compound & space group & case & method & remark & result & observed \\
\hline
C$_2$Sn$_2$TiZr$_3$ & P3m1, no. 156 & - & HSE & - & average volume per atom 17.1 Å3/atom & - \\
tetragonal Cs₂ScAlF₄Cl₄ & I4/mmm, No. 139 & - & SG4 & - & average volume per atom 22.2 Å3/atom & - \\
Bi$_2$Ca$_2$S$_7$ & Imma, no. 74 & - & r²SCAN & - & formation energy -0.79 eV atom⁻¹ & - \\
BLiSe$_2$ & I-42d, no. 122 & - & GGA-PBEsol & - & Debye characteristic temperature from elastic data 329.9 K & - \\
SnPt2S2Se4 & P3m1 & -2.4% uniaxial strain along [1-100] & TASK & doubtful: the average over energy may be far from the value at the Fermi level itself, and can even change the other way & density of states N(E) averaged over approximately E$_F$ ± 0.2 eV 0.063 states/eV per atom & - \\
Ag2HfBr5I & I4mm & - & LDA & doubtful & hole eff. mass (directional harmonic avg.) 1.130 m₀ & - \\
Ag$_5$In$_4$Ni & C2/m, no. 12 & +2.4% (001) biaxial strain & PET-OMat-S (machine-learned potential) & - & average volume per atom 21.8 Å3/atom & - \\
Lu$_4$S$_2$SiSn & I-4m2, no. 119 & - & HSE & - & formation energy -1.38 eV atom⁻¹ & - \\
AcFeIO$_6$ & P312, no. 149 & - & HSE12 & - & net magnetization 0.44 Bohr magnetons per atom & - \\
Cu$_2$HgSSiTe$_3$ & Cm, no. 8 & - & HSE & - & effective mass of electrons 0.19 m₀ & - \\
rhombohedral tungsten disulfide & - & strained +3% in shear between [1-100] and [11-20] & r2SCAN+D3(BJ) & - & hole eff. mass (directional harmonic avg.) 0.639 m₀; total energy per atom referenced to zero strain 5.003 meV atom⁻¹; shear component of the stress tensor 2.968 GPa & WS2 (single layer, P63/mmc): hole mass 0.4 m_e (monolayer, film, 110 K, ARPES) \\
SrAg2Te2 & P-3m1 & - & HSE & - & lattice constant a 4.712 Å; c lattice constant 7.698 Å; ρ$_{calc}$ 6.265 g cm⁻³; mean nearest-neighbour (NN) spacing 2.978 Å; shortest interatomic distance involving Ag 2.891 Å & - \\
Mg$_3$Mn$_3$Se$_2$Te$_4$ & P3m1, no. 156 & - & GGA-PBEsol & - & lattice constant a 4.376 Å; c lattice constant 21.31 Å; ρ$_{calc}$ 4.256 g cm⁻³; mean nearest-neighbour (NN) spacing 2.631 Å & - \\
HgPb$_2$SSe$_2$ & I4mm, no. 107 & - & GGA-PBEsol & - & formation energy -0.36 eV atom⁻¹ & - \\
Ag$_2$Au$_4$Cd$_3$ & C2/m, no. 12 & -1.6% (010) biaxial strain & HSE12s & - & calculated band gap E$_g$ 0.00 eV & - \\
MoNb$_7$ & I4/mmm, no. 139 & - & r²SCAN & - & average volume per atom 17.6 Å3/atom & - \\
HfSSe$_5$Zr$_2$ & P3m1, no. 156 & - & HSE06+D3(BJ) & - & calculated smallest direct gap 1.765 eV & - \\
Al$_4$CuEu$_2$Pt & Amm2, no. 38 & - & GGA-PBEsol & - & net magnetization 1.75 Bohr magnetons per atom & - \\
Be$_2$SSe & I-42d, no. 122 & -1% (100) biaxial strain & r²SCAN & doubtful & effective mass of electrons 0.35 m₀ & - \\
Nb15Co & Cmmm & - & GGA-PBEsol & - & calculated band gap E$_g$ 0.00 eV & - \\
L12 ScGa3 & Pm-3m & - & GGA-PBEsol & - & average volume per atom 16.6 Å3/atom & volume 17.17 Å³/atom (diffraction) \\
Cd$_6$Mg$_2$S$_7$Se & P3m1, no. 156 & - & SevenNet-0 (machine-learned potential) & without LO-TO splitting & highest optical phonon frequency at Γ 324 cm-1 & - \\
Ga$_2$La & P6/mmm, no. 191 & uniaxial strain ε = +2% along [1-100] & PET-OMat-S (machine-learned potential) & - & min. optical phonon freq. at Γ (imag. as negative) 43.16 cm-1 & - \\
C$_3$Ge$_3$Si$_4$Sn$_2$ & Pmm2, no. 25 & -1% (010) biaxial strain & r²SCAN & - & calculated band gap E$_g$ 0.00 eV & - \\